Computed values

Q: What does DD-r²SCANH give for a neutral mercury-site vacancy in BaHgS4Sn (space group Ama2, orthorhombic) (supercell size: 28 atoms) (remark: doubtful: the moment doesn't fit the electron count, so bands are partly filled on this k-mesh)?
A: The computed largest spacing between adjacent energy levels near the Fermi level is 2.135 eV, the computed gap between the highest occupied and lowest unoccupied levels is 0.000 eV, the total spin magnetic moment of the cell is 1 μB and the maximum atom-resolved spin moment is 0.449 μB.
When undoped BaHgS4Sn (Ama2) is measured, the band gap is 2.77 eV (powder).

Q: What does DFT (PBEsol) give for Ag6SnSr2 (space group P-3m1, trigonal)?
A: The c33 is 80.07 GPa, the c44 is 9.00 GPa, the Poisson's ratio ν_H in the Hill approximation is 0.437, the speed of sound (longitudinal, polycrystalline) is 3.122 km s⁻¹, the S-wave velocity of the polycrystalline material is 1.046 km s⁻¹ and the Debye temperature from elastic constants is 126.1 K.

Task: estimate the DFT (PBEsol) result for Hf4Pd (space group I4/mmm, tetragonal).
Answer: DOS near E_F (about ±0.2 eV) 1.030 states/eV per atom

Task: estimate the r²SCAN+rVV10 result for ordered MoTe0.25S1.75 (space group R3m, rhombohedral).
Answer: volume per atom 19 Å3/atom

Task: estimate the r2SCAN meta-GGA result for Au2CsK2(100) (space group Cmc2_1, orthorhombic) (7.7-Å-thick slab).
Answer: mean nearest-neighbour distance 3.168 angstrom, slab thickness between the outermost nuclei 7.975 angstrom and shortest nearest-neighbor distance 2.797 angstrom

Task: estimate the r²SCAN-L result for a selenium atom occupying a sulfur lattice site in Ag3GeS4 (space group I-42m, tetragonal) (1 out of 16).
Answer: DOS near E_F (about ±0.4 eV) 0.552 states/eV per atom

Task: estimate the HSE06 hybrid DFT result for the (001) surface of Te (space group Pm-3m) (9.5 Å film) (remark: doubtful: it includes the strain energy of another functional's geometry).
Answer: surface energy σ 0.1 J m-2

Q: What does HSE06 hybrid DFT give for ordered GaAs0.6Sb0.4(100) (space group I-4m2, tetragonal) (4.1-Å-thick slab)?
A: The CBM depth below vacuum is 3.7 eV.

Q: What does DFT (PBEsol) give for a neutral nitrogen-on-carbon antisite defect in CCrN3Ti3 (space group R3m, rhombohedral) (relative to the pure elements, supercell of 32 atoms)?
A: The E_form is -1.9 eV.

Q: What does HSE12s give for AgAl2MgSr(010) (space group Imm2, orthorhombic) (4.5-Å-thick slab) (remark: doubtful: it includes the strain energy of another functional's geometry)?
A: The surface energy σ is 0.8 J m-2.

Task: estimate the HSE06 hybrid DFT result for the (11-20) surface of ZnInF6 (space group R-3) (13.2 Å film).
Answer: DOS near E_F (about ±0.2 eV) 0.503 states/eV per atom

Q: What does mTASK give for As4Mg2SiSn (space group I-4, tetragonal)?
A: The hole conductivity effective mass (directional harmonic mean) is 0.388 m0.

Task: estimate the DFT (PBEsol) result for Ag2NiO2Se2Sr2 (space group I4/mmm, tetragonal).
Answer: lowest optical-branch frequency at the BZ center (negative for an imaginary mode) 45.47 cm^-1

Task: estimate the r2SCAN meta-GGA result for a lead atom occupying a silver lattice site in Ag2BeSnTe4 (space group I-42m, tetragonal) (1 out of 8).
Answer: lattice parameter along the a axis 6.150 angstrom, c-axis length 13.26 angstrom, mean dopant–neighbour distance over the 4 closest atoms 3.076 angstrom and ΔV/V (per-atom volumes) 3.243 %

Task: estimate the DFT (PBEsol) result for a neutral Ni-on-Nb antisite (14-fold site) in Nb3Ni2 (space group I4/mmm) (25-atom cell).
Answer: DOS near E_F (about ±0.4 eV) 1.014 states/eV per atom

Task: estimate the DFT (PBEsol) result for BaCrS3(10-10) (space group P6_3/mmc, hexagonal) (11.4-Å-thick slab).
Answer: surface energy σ 0.3 J m-2

Task: estimate the r2SCAN meta-GGA result for AlNb2Ru2 (space group C2/m, monoclinic).
Answer: volume per atom 16 Å3/atom

Q: What does DFT (PBEsol) give for an oxygen atom occupying a phosphorus lattice site in B8 aluminum phosphide (1 out of 24) (remark: doubtful)?
A: The DOS near E_F (about ±0.4 eV) is 0.160 states/eV per atom.

Q: What does r2SCAN meta-GGA give for the (010) surface of Zr4ZnIn (space group C2/m) (7.8 Å film)?
A: The surface energy σ is 1.6 J m-2.

Task: estimate the HSE06 hybrid DFT result for Al2Cu2InNi2 (space group Amm2, orthorhombic).
Answer: computed energy gap 0.0 eV

Q: What does MS2 give for BiNb6Sb (space group Pm-3, cubic)?
A: The computed energy gap is 0.0 eV.

Task: estimate the DFT (PBEsol) result for BiO2Sc2(101) (space group I4/mmm, tetragonal) (3.5-Å-thick slab).
Answer: surface energy σ 0.8 J m-2

Task: estimate the r2SCAN meta-GGA result for an indium atom occupying an iridium lattice site in Co5IrNi (space group I4mm, tetragonal) (1 out of 5).
Answer: substitution energy E_sub 0.0 eV

Q: What does BEEF-vdW give for a two-dimensional structure of BiGaSb2Te6 (space group Cm, monoclinic) (3L)?
A: The ionization energy is 5.0 eV.

Task: estimate the r2SCAN meta-GGA result for the (11-20) surface of InAuSb2 (space group P3m1) (8.6 Å film).
Answer: mean nearest-neighbour distance 2.686 angstrom, slab thickness between the outermost nuclei 7.851 angstrom and shortest nearest-neighbor distance 2.623 angstrom

Q: What does r2SCAN meta-GGA give for La3Pt3InGaSn (space group Pm)?
A: The theoretical density is 10.39 g/cm^3, the mean nearest-neighbour distance is 2.887 angstrom, the lattice parameter along the a axis is 7.546 angstrom, the cell parameter along the b axis is 4.189 angstrom, the c-axis length is 7.593 angstrom and the conventional-cell β is 119.6 deg.

Task: estimate the DFT (PBEsol) result for the (110) surface of CuZn8 (space group I4/mmm) (11.4 Å film) (remark: doubtful).
Answer: DOS near E_F (about ±0.2 eV) 0.339 states/eV per atom

Q: What does HSE06 hybrid DFT give for a neutral gallium-on-copper antisite defect (4-fold site) in Cu2Ga2Y (space group P4/nmm, tetragonal) (supercell size: 30 atoms)?
A: The DOS near E_F (about ±0.4 eV) is 0.347 states/eV per atom.

Q: What does WC give for NiPSc(001) (space group Pnma, orthorhombic) (14.0-Å-thick slab)?
A: The computed energy gap is 0.0 eV.

Task: estimate the DFT (PBEsol) result for a sheet of Sn3CuO4.
Answer: DOS near E_F (about ±0.4 eV) 0.125 states/eV per atom

Q: What does MACE-MPA-0 (machine-learned potential) give for AlCuPt (space group P-3m1, trigonal)?
A: The volume per atom is 14 Å3/atom.

Task: estimate the r²SCAN+rVV10 result for MnNaO4Rb2(010) (space group P2_1/m, monoclinic) (8.9-Å-thick slab).
Answer: magnetization M 0.2 μB/atom